Simulation summary

Q: What does HSE give for Mg1 Nb1 Pt2 (P4/mmm, No. 123)?
A: The C33 is 247.2 GPa, the C44 is 121.0 GPa, the Poisson's ratio from the Hill-averaged bulk and shear moduli is 0.263, the longitudinal wave velocity of the polycrystalline aggregate is 4.812 km/s, the polycrystalline transverse sound velocity is 2.729 km/s and the Debye temperature (elastic) is 360.7 K.

Task: estimate the GGA-PBEsol result for Ru4Zn2SnGe (P4/mmm).
Answer: C33 303.4 GPa, C44 122.9 GPa, Poisson's ratio from the Hill-averaged bulk and shear moduli 0.311, longitudinal wave velocity of the polycrystalline aggregate 5.647 km/s, polycrystalline transverse sound velocity 2.956 km/s and Debye temperature (elastic) 408.8 K

Q: What does GGA-PBEsol give for B2 Ba1 Cu3 (P6/mmm, No. 191)?
A: The C33 is 241.1 GPa, the C44 is 72.28 GPa, the polarization-averaged intraband plasma energy is 4.625 eV, the intraband plasma frequency ωp (E ∥ ab) is 4.533 eV, the ħω_p,c is 4.802 eV and the direction-averaged ρλ is 13.21 10⁻¹⁶ Ω m².

Q: What does GGA-PBEsol give for B2 C1 Pt2 Y1 (I4/mmm, No. 139)?
A: The C33 is 385.8 GPa, the C44 is 62.40 GPa, the polarization-averaged intraband plasma energy is 5.183 eV, the intraband plasma frequency ωp (E ∥ ab) is 4.959 eV, the ħω_p,c is 5.603 eV and the direction-averaged ρλ is 11.51 10⁻¹⁶ Ω m².

Task: estimate the DFT-LDA result for Al4 N1 P1 Sb2 (P4̄m2, No. 115).
Answer: C33 99.27 GPa, C44 45.75 GPa, Poisson's ratio from the Hill-averaged bulk and shear moduli 0.304, longitudinal wave velocity of the polycrystalline aggregate 5.548 km/s, polycrystalline transverse sound velocity 2.946 km/s and Debye temperature (elastic) 359.3 K

Q: What does r²SCAN give for Cu2 Si2 Y1 (I4/mmm, No. 139)?
A: The C33 is 217.9 GPa, the C44 is 96.50 GPa, the Poisson's ratio from the Hill-averaged bulk and shear moduli is 0.238, the longitudinal wave velocity of the polycrystalline aggregate is 6.308 km/s, the polycrystalline transverse sound velocity is 3.701 km/s and the Debye temperature (elastic) is 488.9 K.

Q: What does GGA-PBEsol give for Al2 Ti1 W5 (P4̄m2, No. 115)?
A: The C33 is 452.8 GPa, the C44 is 108.4 GPa, the Poisson's ratio from the Hill-averaged bulk and shear moduli is 0.271, the longitudinal wave velocity of the polycrystalline aggregate is 5.460 km/s, the polycrystalline transverse sound velocity is 3.061 km/s and the Debye temperature (elastic) is 409.4 K.

Q: What does HSE give for Al2 Co3 In1 (P4/mmm, No. 123)?
A: The C33 is 285.0 GPa, the C44 is 124.1 GPa, the Poisson's ratio from the Hill-averaged bulk and shear moduli is 0.237, the longitudinal wave velocity of the polycrystalline aggregate is 6.557 km/s, the polycrystalline transverse sound velocity is 3.849 km/s and the Debye temperature (elastic) is 550.5 K.

Q: What does GGA-PBEsol give for Ag2AsGaO4 (P-3m1)?
A: The C33 is 377.0 GPa, the C44 is 14.47 GPa and the Poisson's ratio from the Hill-averaged bulk and shear moduli is 0.375.

Q: What does GGA-PBEsol give for TiWCAs (P-6m2)?
A: The C33 is 361.7 GPa, the C44 is 139.3 GPa, the Poisson's ratio from the Hill-averaged bulk and shear moduli is 0.274, the longitudinal wave velocity of the polycrystalline aggregate is 6.106 km/s, the polycrystalline transverse sound velocity is 3.406 km/s and the Debye temperature (elastic) is 481.3 K.

Q: What does GGA-PBEsol give for CsSiO6I (P312)?
A: The C33 is 71.87 GPa, the C44 is 13.67 GPa, the Poisson's ratio from the Hill-averaged bulk and shear moduli is 0.290, the longitudinal wave velocity of the polycrystalline aggregate is 4.881 km/s, the polycrystalline transverse sound velocity is 2.655 km/s and the Debye temperature (elastic) is 351.1 K.

Q: What does GGA-PBEsol give for Zr4PdPt (P4/mmm)?
A: The C33 is 168.5 GPa, the C44 is 71.62 GPa, the Poisson's ratio from the Hill-averaged bulk and shear moduli is 0.325, the longitudinal wave velocity of the polycrystalline aggregate is 4.787 km/s, the polycrystalline transverse sound velocity is 2.437 km/s and the Debye temperature (elastic) is 302.5 K.

Q: What does GGA-PBEsol give for Pd1 Si3 Sr1 (I4mm, No. 107)?
A: The C33 is 156.8 GPa, the C44 is 59.73 GPa, the Poisson's ratio from the Hill-averaged bulk and shear moduli is 0.292, the longitudinal wave velocity of the polycrystalline aggregate is 5.608 km/s, the polycrystalline transverse sound velocity is 3.042 km/s and the Debye temperature (elastic) is 384.2 K.
Experiment gives it a Debye temperature of 359 K (polycrystal, calorimetric, low-temperature heat capacity).

Task: estimate the HSE12s result for C1 Ga2 La1 Mo2 (P4/mmm, No. 123).
Answer: C33 232.1 GPa, C44 98.51 GPa, Poisson's ratio from the Hill-averaged bulk and shear moduli 0.219, longitudinal wave velocity of the polycrystalline aggregate 6.258 km/s, polycrystalline transverse sound velocity 3.756 km/s and Debye temperature (elastic) 480.3 K

Task: estimate the GGA-PBEsol result for Al1 N5 Sc4 (I4/m, No. 87).
Answer: C33 408.2 GPa, C44 176.0 GPa, Poisson's ratio from the Hill-averaged bulk and shear moduli 0.202, longitudinal wave velocity of the polycrystalline aggregate 10.02 km/s, polycrystalline transverse sound velocity 6.119 km/s and Debye temperature (elastic) 914.4 K

Q: What does HSE give for ZnY2ScC (P4/mmm)?
A: The C33 is 195.4 GPa, the C44 is 62.00 GPa, the Poisson's ratio from the Hill-averaged bulk and shear moduli is 0.190, the longitudinal wave velocity of the polycrystalline aggregate is 6.058 km/s, the polycrystalline transverse sound velocity is 3.748 km/s and the Debye temperature (elastic) is 441.6 K.

Task: estimate the GGA-PBEsol result for Ag2 Mg1 Pb1 Se4 (I4̄2m, No. 121).
Answer: C33 58.33 GPa, C44 17.48 GPa, Poisson's ratio from the Hill-averaged bulk and shear moduli 0.397, longitudinal wave velocity of the polycrystalline aggregate 3.338 km/s, polycrystalline transverse sound velocity 1.382 km/s and Debye temperature (elastic) 154.3 K

Q: What does GGA-PBEsol give for As4 Ga5 Sb1 (I4̄, No. 82)?
A: The C33 is 102.9 GPa, the C44 is 51.06 GPa, the Poisson's ratio from the Hill-averaged bulk and shear moduli is 0.244, the Vickers hardness (empirical model) is 6.076 GPa, the longitudinal wave velocity of the polycrystalline aggregate is 4.694 km/s and the polycrystalline transverse sound velocity is 2.733 km/s.

Q: What does GGA-PBEsol give for Mg2 O6 Sb1 Y1 (R3, No. 146)?
A: The C33 is 220.8 GPa, the C44 is 82.91 GPa, the Poisson's ratio from the Hill-averaged bulk and shear moduli is 0.270, the longitudinal wave velocity of the polycrystalline aggregate is 7.005 km/s, the polycrystalline transverse sound velocity is 3.930 km/s and the Debye temperature (elastic) is 573.7 K.

Task: estimate the GGA-PBEsol result for Ti2NiAl8 (P4/mmm).
Answer: C33 187.2 GPa, C44 70.64 GPa, Poisson's ratio from the Hill-averaged bulk and shear moduli 0.252, longitudinal wave velocity of the polycrystalline aggregate 7.495 km/s, polycrystalline transverse sound velocity 4.315 km/s and Debye temperature (elastic) 575.5 K

Task: estimate the HSE result for AgLaCu (P4/nmm).
Answer: C33 85.11 GPa, C44 25.15 GPa, Poisson's ratio from the Hill-averaged bulk and shear moduli 0.334, longitudinal wave velocity of the polycrystalline aggregate 3.291 km/s, polycrystalline transverse sound velocity 1.644 km/s and Debye temperature (elastic) 192.2 K

Q: What does GGA-PBEsol give for Nb2 Os1 (P3̄m1, No. 164)?
A: The C33 is 392.1 GPa, the C44 is 130.8 GPa, the Poisson's ratio from the Hill-averaged bulk and shear moduli is 0.306, the longitudinal wave velocity of the polycrystalline aggregate is 5.646 km/s, the polycrystalline transverse sound velocity is 2.986 km/s and the Debye temperature (elastic) is 393.2 K.

Task: estimate the GGA-PBEsol result for N3 Y1 Zr2 (P3̄m1, No. 164).
Answer: C33 422.8 GPa, C44 176.9 GPa, Poisson's ratio from the Hill-averaged bulk and shear moduli 0.227, longitudinal wave velocity of the polycrystalline aggregate 8.000 km/s, polycrystalline transverse sound velocity 4.754 km/s and Debye temperature (elastic) 675.7 K

Task: estimate the GGA-PBEsol result for Ge1 Mg1 Se3 (R3̄, No. 148).
Answer: C33 88.53 GPa, C44 17.61 GPa, Poisson's ratio from the Hill-averaged bulk and shear moduli 0.344, longitudinal wave velocity of the polycrystalline aggregate 4.244 km/s, polycrystalline transverse sound velocity 2.071 km/s and Debye temperature (elastic) 246.3 K

Task: estimate the GGA-PBEsol result for Mo2 Rh1 V3 (P4/mmm, No. 123).
Answer: C33 419.9 GPa, C44 42.12 GPa, polarization-averaged intraband plasma energy 4.002 eV, intraband plasma frequency ωp (E ∥ ab) 4.214 eV, ħω_p,c 3.538 eV and direction-averaged ρλ 11.57 10⁻¹⁶ Ω m²

Task: estimate the HSE result for Gd6 O12 Te1 (R3̄, No. 148).
Answer: C33 248.6 GPa, C44 74.31 GPa, maximum atom-resolved spin moment 6.917 μ_B, Poisson's ratio from the Hill-averaged bulk and shear moduli 0.294, longitudinal wave velocity of the polycrystalline aggregate 5.559 km/s and polycrystalline transverse sound velocity 3.002 km/s

Task: estimate the GGA-PBEsol result for Ru2 Ta1 V3 (P4/mmm, No. 123).
Answer: C33 371.4 GPa, C44 83.67 GPa, polarization-averaged intraband plasma energy 4.469 eV, intraband plasma frequency ωp (E ∥ ab) 4.584 eV, ħω_p,c 4.231 eV and direction-averaged ρλ 8.578 10⁻¹⁶ Ω m²

Q: What does HSE give for Ag2 Sc3 Zn1 (P4/mmm, No. 123)?
A: The C33 is 105.7 GPa, the C44 is 58.36 GPa, the Poisson's ratio from the Hill-averaged bulk and shear moduli is 0.288, the longitudinal wave velocity of the polycrystalline aggregate is 4.835 km/s, the polycrystalline transverse sound velocity is 2.638 km/s and the Debye temperature (elastic) is 324.0 K.

Task: estimate the r²SCAN result for TaRhCo (P63/mmc).
Answer: C33 460.5 GPa, C44 68.48 GPa, Poisson's ratio from the Hill-averaged bulk and shear moduli 0.336, longitudinal wave velocity of the polycrystalline aggregate 5.371 km/s, polycrystalline transverse sound velocity 2.671 km/s and Debye temperature (elastic) 373.4 K

Q: What does GGA-PBEsol give for Ca2Zn3Si (R-3m)?
A: The C33 is 99.72 GPa, the C44 is 41.54 GPa, the Poisson's ratio from the Hill-averaged bulk and shear moduli is 0.234, the longitudinal wave velocity of the polycrystalline aggregate is 5.030 km/s, the polycrystalline transverse sound velocity is 2.965 km/s and the Debye temperature (elastic) is 369.5 K.

Task: estimate the GGA-PBEsol result for Pb4 S1 Se2 Te1 (R3m, No. 160).
Answer: C33 74.60 GPa, C44 47.86 GPa, Poisson's ratio from the Hill-averaged bulk and shear moduli 0.263, longitudinal wave velocity of the polycrystalline aggregate 3.348 km/s, polycrystalline transverse sound velocity 1.899 km/s and Debye temperature (elastic) 205.0 K

Q: What does HSE give for Co2Ga3 (P-3m1)?
A: The C33 is 334.2 GPa, the C44 is 56.72 GPa, the Poisson's ratio from the Hill-averaged bulk and shear moduli is 0.306, the longitudinal wave velocity of the polycrystalline aggregate is 5.564 km/s, the polycrystalline transverse sound velocity is 2.940 km/s and the Debye temperature (elastic) is 413.0 K.